Simulation summary

With r²SCAN, we obtain for CaTi4Se8 (R-3m) a bulk modulus of 38 GPa.

Calculations on MnIr2Ga4 (R-3m) with r²SCAN yield a bulk modulus of 164 GPa.

With r²SCAN+rVV10, we obtain for Sr2P7I (P213) a bulk modulus of 34 GPa.

Calculations on P2Se3 (P21/c) with r²SCAN+rVV10 yield a bulk modulus of 19 GPa.

Calculations on Ag2MgSnSe4 (I-4) with r²SCAN+rVV10 yield a bulk modulus of 51 GPa.

Calculations on Na2Hg(CO3)2 (R-3) with r²SCAN yield a bulk modulus of 64 GPa.

With r²SCAN+U, we obtain for CaTi2O4-type magnesium chromite a bulk modulus of 202 GPa. Experiment gives it a bulk modulus of 185.4 GPa (with its pressure derivative fixed at 4, by x-ray diffraction under pressure).

Calculations on AuSn2As (R-3m) with r²SCAN yield a bulk modulus of 73 GPa.

With r²SCAN, we obtain for Ta2Ni3Ru3 (Pmmm) a bulk modulus of 267 GPa.

Calculations on LaNiGe (I41md) with r²SCAN yield a bulk modulus of 94 GPa.

With r²SCAN, we obtain for K3TmV2O8 (P-3m1) a bulk modulus of 52 GPa.

With r²SCAN, we obtain for SrPtRhO6 (P312) a bulk modulus of 103 GPa.

With r²SCAN, we obtain for Hf2Ga2Al3 (C2/m) a bulk modulus of 119 GPa.

With r²SCAN, we obtain for Ta3Al2 (P4132) a bulk modulus of 183 GPa.

Calculations on YPS4 (yttrium thiophosphate) (I41/acd) with r²SCAN yield a bulk modulus of 45 GPa.

With r²SCAN, we obtain for YSc3Se6 (P21/m) a bulk modulus of 60 GPa.

With r²SCAN, we obtain for RuPd2Pt2 (R-3m) a bulk modulus of 241 GPa.

Calculations on PdGeSbO6 (C2/c) with r²SCAN yield a bulk modulus of 175 GPa.

With r²SCAN+rVV10, we obtain for Rb2(O2)Br (C2/m) a bulk modulus of 19 GPa.

With r²SCAN, we obtain for KBC4O8 (Cmcm) a bulk modulus of 17 GPa.

With r²SCAN, we obtain for Sr2Zn5Al3 (P-4m2) a bulk modulus of 57 GPa.

With r²SCAN, we obtain for La2IrAu3Ge4 (P4mm) a bulk modulus of 115 GPa.

With r²SCAN, we obtain for SrRhSn5 (P4/mmm) a bulk modulus of 64 GPa.

Calculations on C8H16N2O6Zn (P21/c) with r²SCAN+rVV10 yield a bulk modulus of 22 GPa.